First-principles data

## NaSnP in P63mc, +3% biaxial strain in the (10-10) plane
HSE06 results
theoretical E_gap: 1.00 eV
experimental value: unstrained NaSnP (P63mc): optical gap 0.95 eV (from a Tauc plot for an indirect gap, at an unstated temperature, by diffuse reflectance)

## rhombohedral ordered InAl0.5Ga0.5O3 in R3, biaxially strained by +1.2% in the (0001) plane
HSE06@PBE results
theoretical E_gap: 3.22 eV

## cubic InC in Fm-3m
optB88-vdW results
theoretical E_gap: 0.00 eV

## trigonal Sc2CS in P3m1
PBE0 results
theoretical E_gap: 2.79 eV